First-principles data

At the SCAN+rVV10 level, MgVI4 (R-3m) (+3.6% uniaxial strain along [11-20], other dimensions held) shows a net magnetic moment μ of 0.50 Bohr magnetons per atom.
At the PET-OMat-S (machine-learned potential) level, GeHfO3 (P2_1/m, no. 11) shows a Hill shear modulus of 44.32 GPa, a VRH-averaged elastic modulus E of 111.9 GPa, a ν_H of 0.262, a polycrystalline longitudinal elastic wave velocity v_l of 4.369 km s⁻¹, a polycrystalline shear wave velocity of 2.479 km s⁻¹ and a Θ_D (elastic) of 342.3 K.
According to hybrid DFT (HSE06), In2GeCl2Br2 (Immm) has a calculated lowest direct bandgap of 2.524 eV.
At the WC level, MgHfN2 (I41/amd) shows a cell volume per atom of 11.1 A^3/atom.
According to DFT-PBEsol, La3Au3SbAs2H3 (R3) has a minimum optical phonon frequency ω_min at the Γ point (imaginary modes negative) of 51.81 cm-1.
According to DFT (r2SCAN), Ba3SiSe4O (R3m, no. 160) has a cell volume per atom of 30.9 A^3/atom.
According to DFT-PBEsol, Ga2MoWO8F2 (P-4m2) (+0.8% uniaxial strain along [100]) has a minimum optical phonon frequency ω_min at the Γ point (imaginary modes negative) of -59.31 cm-1.
According to r²SCAN+D3(BJ), Zr2TiSSe5 (Cm, no. 8) (under 2 GPa) has a minimum optical phonon frequency ω_min at the Γ point (imaginary modes negative) of 64.15 cm-1.
At the HSE06+D3(BJ) level, ZrTe2 (R-3m) shows a minimum optical phonon frequency ω_min at the Γ point (imaginary modes negative) of 105.2 cm-1.
According to DFT-PBEsol, Pb2CaMoO6 (C2/m) has a minimum optical phonon frequency ω_min at the Γ point (imaginary modes negative) of -26.45 cm-1, an orientationally averaged electronic relative permittivity ε_r,∞ of 7.210 and a polarization-averaged long-wavelength refractive index of 2.685.
According to hybrid DFT (HSE06), Rb2BrI (R-3m) has a cell volume per atom of 46.9 A^3/atom.
At the DFT-PBEsol level, Bi2WO6 (Aea2, no. 41) (uniaxially strained by -2.25% along [010]) (remark: without LO-TO splitting) shows an ω_max(Γ) of 968 cm-1. Experiment gives unstrained Bi2WO6 (orthorhombic Aurivillius, Pca21) a highest zone-centre phonon of 816 cm⁻¹ (powder, 300 K, Raman).
At the HISS level, Pd2PtSn (P4/mmm, no. 123) ((001)-plane biaxial strain: -4.5%) shows a cell volume per atom of 15.2 A^3/atom.
At the PBEsol+SOC level, Sm2ZnIn (P4/mmm, no. 123) shows a net magnetic moment μ of 2.99 Bohr magnetons per atom.
According to evGW0@PBEsol, CaBr3 (P-1, no. 2) has a calculated band gap of 4.35 eV.
At the WC level, Mg3ZnSe4 (I-42m) (remark: doubtful: it includes the strain energy of another functional's geometry) shows a ΔE_f of -1.08 eV atom⁻¹.
According to hybrid DFT (HSE06), VCuNi (P-6m2, no. 187) (constrained to the VPtNi lattice) has a DOS near E_F (about ±0.2 eV) of 0.599 states/eV per atom and a spin polarisation near the Fermi level of 29.35 %.
According to DFT (r2SCAN), InScCu4 (F-43m, no. 216) has a minimum optical phonon frequency ω_min at the Γ point (imaginary modes negative) of 108.4 cm-1.
At the DFT-PBEsol level, RbAuI2 (P6_3/mmc, no. 194) (remark: doubtful) shows a reciprocal of the direction-averaged inverse hole effective mass of 1.232 mₑ.
At the PET-OMat-S (machine-learned potential) level, Nb2NiAl3 (R-3m, no. 166) shows a stiffness matrix element C44 of 104.8 GPa, a ν_H of 0.218, a polycrystalline longitudinal elastic wave velocity v_l of 6.961 km s⁻¹, a polycrystalline shear wave velocity of 4.180 km s⁻¹ and a Θ_D (elastic) of 557.8 K.
According to DFT (LDA), Ta3Cr (P4/mmm, no. 123) (constrained to the Ta3W lattice) has a calculated band gap of 0.00 eV.
According to DFT (r2SCAN), NiRhAl2 (I-4m2, no. 119) has a cell volume per atom of 12.8 A^3/atom.
According to DFT (r2SCAN), Cd2MnS3 (P6_3mc, no. 186) ((11-20)-plane biaxial strain: +3%) (remark: not the ground state) has a minimum optical phonon frequency ω_min at the Γ point (imaginary modes negative) of 26.38 cm-1.
According to DFT-PBEsol, ordered Ba0.5Sr0.5PtO3 (Amm2, no. 38) has a polycrystalline shear wave velocity of 2.693 km s⁻¹ and a Θ_D (elastic) of 382.9 K.
At the PET-OMAD-S (machine-learned potential) level, SrGaSb (P3m1) shows a Hill shear modulus of 19.57 GPa, a VRH-averaged elastic modulus E of 50.02 GPa, a stiffness matrix element C11 of 71.34 GPa, a stiffness matrix element C12 of 25.54 GPa, a stiffness matrix element C13 of 28.07 GPa and a stiffness matrix element C33 of 42.22 GPa.
According to DFT-PBEsol, V2W3 (R-3m) has a bulk resistivity at room temperature of 5.8 μΩ-cm.
According to DFT (LDA), orthorhombic NiGe has a cell volume per atom of 12.8 A^3/atom. Measurements on it find a volume of 13.40 Å³/atom (diffraction).
At the DFT-PBEsol level, NaZrAsO5 (C2/c, no. 15) (remark: doubtful) shows a reciprocal of the direction-averaged inverse hole effective mass of 0.822 mₑ.
According to DFT (LDA), NiRh3Al8 (Pm-3m, no. 221) has a ΔE_f of -0.62 eV atom⁻¹.
At the DFT (r2SCAN) level, PbCd3TeSSe2 (Cm, no. 8) shows a unit-cell parameter a of 8.562 Å, a unit cell dimension b of 9.026 Å, a unit cell dimension c of 6.390 Å, a ρ_calc of 5.839 g cm⁻³, an avg. NN distance r_NN of 2.665 Å and a lattice angle β of the conventional cell of 96.86 degrees.
At the DFT-PBEsol level, SrAg2GaGe (I4mm, no. 107) shows a ΔE_f of -0.37 eV atom⁻¹.
According to r²SCAN+D3(BJ)-ATM, Sr4SiGeO8 (F222) has a m_e* of 0.42 mₑ.